{"compound": "NiMn(TeO3)2", "space_group": "P21/c", "method": "r²SCAN+U", "largest atomic moment [μB]": 4.22, "magnetisation [T]": 0.00, "lead of parallel spins over the best other order [meV per magnetic atom]": -23}
{"compound": "ScAsO3", "space_group": "R-3", "method": "r²SCAN+rVV10", "net magnetic moment [μB/atom]": 0.0}
{"compound": "ThMn3CoB", "space_group": "P6/mmm", "method": "r2SCAN", "net magnetic moment [μB/atom]": 1.6}
{"compound": "Ba5Nb2O9(O2)", "space_group": "C2", "method": "r2SCAN", "formation energy [eV/atom]": -3.0}
{"compound": "NaZrO(AsO4)", "space_group": "C2/c", "method": "r²SCAN+rVV10", "formation energy [eV/atom]": -2.5}
{"compound": "Ba2Fe3NiAs4", "space_group": "P-1", "method": "r2SCAN", "net magnetic moment [μB/atom]": 0.0}
{"compound": "SrNiTeO6", "space_group": "P6322", "method": "r²SCAN+U", "formation energy [eV/atom]": -1.7}
{"compound": "ScB3C", "space_group": "Pbam", "method": "r2SCAN", "net magnetic moment [μB/atom]": 0.0}
{"compound": "Mn2Ni3Ge3", "space_group": "P63/mcm", "method": "PBEsol", "net magnetic moment [μB/atom]": 0.0}
{"compound": "KTl2NbTe4", "space_group": "I-42m", "method": "r²SCAN+rVV10", "formation energy [eV/atom]": -0.6}
{"compound": "BaSe", "space_group": "P63/mmc", "experiment": "BaSe (Fm-3m): volume = 35.94 Å³/atom (diffraction)", "method": "r²SCAN+rVV10", "volume [Å³/atom]": 36}
{"compound": "VNiB2", "space_group": "Pnma", "method": "PBE", "shear modulus [GPa]": 155, "Young's modulus [GPa]": 388}
{"compound": "Li2ZrTeO6", "space_group": "R3", "system": "start: r²SCAN", "method": "G₀W₀@r²SCAN", "least direct gap by G0W0 from r2SCAN [eV]": 5.99, "excess of the least direct gap over the band gap by G0W0 from r2SCAN [eV]": 0.36}
{"compound": "CaBe2F6", "space_group": "P2", "method": "r2SCAN", "electronic permittivity by r2SCAN": 1.97}
{"compound": "MgNiO2", "space_group": "C2/m", "method": "r2SCAN", "density [g/cm³]": 5.22, "energy above competing phases [meV/atom]": 11, "cohesive energy [eV/atom]": 5.09}
{"compound": "Rb2FeVO5", "space_group": "P21", "method": "HSE06", "calculated band gap [eV]": 4.5}
{"compound": "Ba3(AsO4)As", "space_group": "R3m", "method": "r²SCAN+rVV10", "density [g/cm³]": 5.33, "energy above competing phases [meV/atom]": 224, "cohesive energy [eV/atom]": 4.80}
{"compound": "Ag3Au3Sb2S6", "space_group": "P1", "system": "gap: HSE06, wavelength: 589, thickness: 500", "method": "r²SCAN+rVV10", "calculated Kane energy of the transition across the least direct gap [eV]": 0.29}
{"compound": "Pt2B", "space_group": "Cmc21", "system": "spin polarization neglected", "method": "r2SCAN", "density [g/cm³]": 16.71, "cohesive energy [eV/atom]": 6.10, "states at Fermi level [per eV per atom]": 0.291}
{"compound": "MnRhAs", "space_group": "P-62m", "method": "r2SCAN", "lead of parallel spins with both orders on one structure [meV per magnetic atom]": -21.2, "change of the lead of parallel spins for each 1% more volume [meV per magnetic atom]": 1.04, "excess volume of parallel spins over the opposed order [%]": 0.25, "size of the moments with parallel spins over that in the opposed order": 1.00}
{"compound": "K2TeI6", "space_group": "P4/mnc", "method": "r²SCAN+rVV10", "volume [Å³/atom]": 41}
{"compound": "CoBO3", "space_group": "P21/c", "method": "r2SCAN", "bulk modulus [GPa]": 269}
{"compound": "NaB3CN2", "space_group": "Amm2", "method": "r2SCAN", "net magnetic moment [μB/atom]": 0.0}
{"compound": "BaUIr2", "space_group": "R-3m", "method": "HSE06", "density [g/cm³]": 11.85}